At the r²SCAN+rVV10 level, TiP-type ZrAs shows a volume of 20.3 Å³/atom. Measurements on it find a volume of 20.16 Å³/atom (diffraction).